DFT results

When Ba substituting for La in Na2LaO6I [R-3] (1 in 7) is calculated with HSE06 hybrid DFT (remark: doubtful: the k-mesh, or the interpolation on it, may be too coarse), the calculated widest gap near the Fermi level is 4.303 eV. When the (1 1 0) AlRu₄Nb₃ surface [P4/mmm] (8.7 Å thin film) is calculated with HISS, the work function is 4.63 eV. We ran HSE06 hybrid DFT on ordered Na₀.₇₅Li₀.₂₅S [C222] (remark: doubtful: it includes the strain energy of another functional's geometry) and found that its formation energy is -0.87 eV/atom. When a V_Zn⁰ center (site 3 of 3) in Zn₁₁Ca [I4₁/amd] (cell size N_atoms = 24) is calculated with r2SCAN+D3(BJ)-ATM, the density of states within about 0.4 eV of the Fermi level is 0.225 states/eV per atom. Measurements on KCrS2 (R-3m) find a volume of 19.99 Å³/atom (diffraction). We ran DFT (PBEsol) on potassium chromium disulfide [P-3m1] and found that its volume is 19.8 Å³/atom. We ran r2SCAN meta-GGA on Bi₃Pd₄In [Imm2] and found that its density is 11.06 g/cm³, its mean distance to the nearest neighbour is 2.786 Å, its lattice constant a is 4.227 Å, its lattice constant b is 11.51 Å, its lattice constant c is 7.206 Å and its mean distance from Bi to its 6 nearest neighbours is 2.831 Å. When a neutral Ga vacancy (next to 2 N) in Ga4Al4N5As3 [Cm] (32-atom cell, from the pure elements) is calculated with r2SCAN meta-GGA, the formation energy is 0.92 eV. When an Ir_In⁰ center in InIr₂Zr [P4/mmm] (cell size N_atoms = 32) is calculated with r2SCAN meta-GGA, the density of states within about 0.4 eV of the Fermi level is 0.330 states/eV per atom. When Hf₂CN₄ [P-3m1] is calculated with optB88-vdW, the elastic constant C13 is 118.4 GPa, the elastic constant C33 is 334.0 GPa, the elastic constant C44 is 14.36 GPa, the Poisson's ratio (Hill average) is 0.412, the longitudinal speed of sound in a polycrystal is 5.157 km/s and the transverse speed of sound in a polycrystal is 1.996 km/s. When a V_Bi⁰ center (6-fold site) in Bi₃Au₂ [P6₃/mmc] (cell size N_atoms = 30) is calculated with r2SCAN meta-GGA, the mean outward shift of the defect site's first shell of neighbours is 0.135 Å and the largest shift of a host atom is 0.189 Å. We ran HSE06 hybrid DFT on the (010) surface of Hg3STe2 [Imm2] (13.4 Å film) and found that its calculated band gap is 0.80 eV. When the (1 0 0) Hg₂CdSSe₂ surface [Cmc2₁] (6.4 Å thin film) is calculated with HISS, the electron affinity is 4.04 eV. We ran DFT-LDA on the (110) surface of AuCu4 [I4/m] (12.4 Å film) and found that its density of states within about 0.2 eV of the Fermi level is 0.332 states/eV per atom. When the (1 0 0) SnZnY₂ surface [P2₁/m] (11.2 Å thin film) is calculated with HSE06 hybrid DFT, the density of states within about 0.2 eV of the Fermi level is 0.735 states/eV per atom. When the (100) surface of Ni6SnTeSe [I4mm] (3.7 Å film) is calculated with HSE06 hybrid DFT, the work function is 4.52 eV. We ran DFT-LDA on a V_Zr⁰ center in GaZnZr₄ [P4/mcc] (cell size N_atoms = 24) and found that its density of states within about 0.4 eV of the Fermi level is 1.138 states/eV per atom.